Computed values

* CaMg5SnGeO2 (Amm2): LDA heat of formation -1.31 eV per atom
* trigonal KBa₂V₃O₉ (P-3m1, no. 164): PBE+U heat of formation -2.65 eV per atom
* orthorhombic Mg₂NiCd₂Zn (F222, no. 22): vdW-DF2 heat of formation -0.14 eV per atom
* cubic MgPt (P2₁3, no. 198): LAK (remark: doubtful: it includes the strain energy of another functional's geometry) heat of formation -0.78 eV per atom [measured: formation enthalpy -157 kJ/mol, or -0.816 eV per atom (give or take 0.022, at 298 K, by solution calorimetry)]